Simulation summary

We ran DFT-PBE on Ga3NPAs (P3m1) ((11-20) biaxial strain, ε = +2.4%) and found that its strain normal to the (11-20) plane is -1.773 %.

We ran DFT-PBE on cubic perovskite BaTiO3 ((001) biaxial strain, ε = +2.4%) and found that its mean electron mass is 0.62 electron masses. When unstrained BaTiO3 (P4mm) is measured, the electron mass is 6.5 m_e.

When a 2D slab of BiSbTe3 (+0.75% equibiaxial in-plane strain) is calculated with rSCAN, the ionization potential is 5.39 eV.

We ran DFT (LDA) on LuTaO4 (Pc) and found that its mean electron mass is 1.61 electron masses.

When Sc2AlN3 (P-3m1) is calculated with GW (G0W0@PBEsol), the calculated smallest direct gap is 3.012 eV.

When Mn5Ga3Al2 (C2/m) is calculated with DFT-PBE, the volume is 13.3 Å³ per atom.

When LiFeHf2O6 (Amm2) is calculated with LAK (remark: not the ground state; doubtful: it includes the strain energy of another functional's geometry), the energy of formation is -2.85 eV per atom.

When Mg2CdZnO4 (P3m1) ((11-20) biaxial strain, ε = -2%) is calculated with DFT-PBEsol, the volume is 12.6 Å³ per atom.

When In2AuSb3 (P-3m1) is calculated with PET-OMat-S (machine-learned potential), the volume is 27.4 Å³ per atom.

When SnWO5 (Pm) ((001) biaxial strain, ε = +0.8%) is calculated with DFT-PBE (remark: doubtful), the mean electron mass is 0.58 electron masses.

When Sr2AlTaO6 (C2/m) (ε_[010] = -1.5%, uniaxial) is calculated with DFT-PBEsol, the energy relative to the unstrained cell is 2.397 meV/atom and the uniaxial stress, positive in tension is -4.411 GPa.

We ran DFT-r2SCAN on LaSO (Cmce) and found that its lattice constant a is 13.25 Å, its lattice constant b is 5.944 Å, its lattice constant c is 5.939 Å, its density is 5.309 g/cm³, its mean distance to the nearest neighbour is 2.289 Å and its shortest distance from La to its first shell of neighbours is 2.387 Å. When it is measured, a = 13.215, b = 5.943, c = 5.938 Å (diffraction, on the paper's own axes).

We ran DFT-PBE on HfMoN2 (P-3m1) and found that its lattice constant a is 2.963 Å, its lattice constant c is 5.803 Å, its density is 11.38 g/cm³ and its mean distance to the nearest neighbour is 2.231 Å.

We ran GW (G0W0@PBE) on MgCl2 (P-4m2) and found that its calculated smallest direct gap is 7.891 eV. In the lab, MgCl2 (R-3m) shows a band gap of 7.5 eV (estimated from Cl K X-ray emission and absorption spectra).

When Ge2N2O (Cmc21) ((001) biaxial strain, ε = +1%) is calculated with PET-OMAD-S (machine-learned potential), the energy relative to the unstrained cell is 1.174 meV/atom and the mean in-plane stress, positive in tension is 1.602 GPa.

We ran DFT (LDA) on NaLaZr2O6 (Fm-3m) and found that its energy relative to the Amm2 structure is 112.1 meV/atom.